DFT results

1. NbO5Ta [I4mm]: PW91 mean atomic volume 19.2 Å^3/atom
2. TiTaO4 [I-4m2], at 12 GPa: PET-OMAD-S (machine-learned potential) mean atomic volume 10.9 Å^3/atom
3. AlHfNi [P-62m]: DFT-PBE mean atomic volume 15.7 Å^3/atom
4. rutile germanium dioxide [P4_2/mnm]: DFT (LDA) mean atomic volume 9.2 Å^3/atom [experiment: volume 9.26 Å³/atom (diffraction)]
5. Nb3Sb4Ta [Pmm2]: DFT-PBE mean atomic volume 21.4 Å^3/atom
6. GeHfO6Zr [P3m1]: DFT-PBEsol mean atomic volume 10.2 Å^3/atom
7. HfCoNi2Si4 [Pm], -0.8% uniaxial strain along [100]: SevenNet-l3i5 (machine-learned potential) mean atomic volume 13.7 Å^3/atom
8. KBr [Pm-3m]: DFT-r2SCAN mean atomic volume 31.4 Å^3/atom [experiment: KBr (Fm-3m): volume 35.94 Å³/atom (diffraction)]
9. BiKO6Ti2 [Fm-3m], external pressure of 2 GPa: DFT-r2SCAN mean atomic volume 11.7 Å^3/atom
10. CdHgS2 [P-4m2]: Stillinger-Weber (force field) mean atomic volume 25.0 Å^3/atom
11. Zr10AlPb6Sn [P-31m]: DFT-PBEsol mean atomic volume 22.0 Å^3/atom
12. Ge2Se3Sn2Te [P4/mmm]: PET-OMAD-S (machine-learned potential) mean atomic volume 25.2 Å^3/atom
13. C2NbTa [P-6m2], -2.4% (0001) biaxial strain: DFT (LDA) mean atomic volume 10.7 Å^3/atom
14. CN2Nb3Ta [I4mm], external pressure of 6 GPa: MACE-MPA-0 (machine-learned potential) mean atomic volume 11.9 Å^3/atom
15. LuBiTi2O6 [P4/mmm]: DFT-r2SCAN mean atomic volume 11.9 Å^3/atom
16. Cd2MgSe4Zn [Pm]: PBE+D3(BJ) mean atomic volume 27.0 Å^3/atom
17. Au7Ni [Fm-3m]: DFT-r2SCAN mean atomic volume 16.7 Å^3/atom
18. Zn2InAl3O8 [R-3m]: SevenNet-0 (machine-learned potential) mean atomic volume 10.6 Å^3/atom
19. HfN (hafnium nitride) [P6_3/mmc]: SevenNet-l3i5 (machine-learned potential) mean atomic volume 11.7 Å^3/atom [experiment: HfN (Fm-3m): volume 11.53 Å³/atom (diffraction)]
20. fluorite-type purple plague, external pressure of 16 GPa: MS2 mean atomic volume 16.3 Å^3/atom [experiment: AuAl2 (Fm-3m) at ambient pressure: volume 18.00 Å³/atom (diffraction)]
21. β-silicon nitride, +1% (10-10) biaxial strain: DFT-PBE mean atomic volume 10.9 Å^3/atom [experiment: unstrained Si3N4 (P63/m): volume 10.40 Å³/atom (295 K, diffraction)]
22. 2H-GeSi, under uniaxial strain of +2.4% in the [11-20] direction: DFT (LDA) mean atomic volume 20.9 Å^3/atom
23. BiN2Sc [C2/m]: PET-OMat-S (machine-learned potential) mean atomic volume 14.3 Å^3/atom
24. Hg4P [R-3m]: DFT-PBE mean atomic volume 24.0 Å^3/atom
25. CoGeNiSi [Pmn2_1]: DFT (LDA) mean atomic volume 12.0 Å^3/atom
26. Br4GeSr4 [P-43m]: DFT-PBEsol mean atomic volume 39.7 Å^3/atom
27. InGaN2 [P-4m2]: DFT-PBEsol mean atomic volume 13.3 Å^3/atom
28. HfNi2Si2 [I4/mmm], -1.2% biaxial strain in the (001) plane: DFT-PBE mean atomic volume 13.5 Å^3/atom
29. MoReS2Se2 [P-6m2], +0.5% (0001) biaxial strain: r2SCAN+D3(BJ) mean atomic volume 18.8 Å^3/atom
30. Ge2NiRu [P4/mmm]: PET-OMat-S (machine-learned potential) mean atomic volume 13.5 Å^3/atom
31. Al5PAs4 [I-4], -3% biaxial strain in the (001) plane: GFN1-xTB (tight binding) mean atomic volume 21.0 Å^3/atom
32. Hg4Se3Te [P-43m], +3% (001) biaxial strain: Stillinger-Weber (force field) mean atomic volume 30.1 Å^3/atom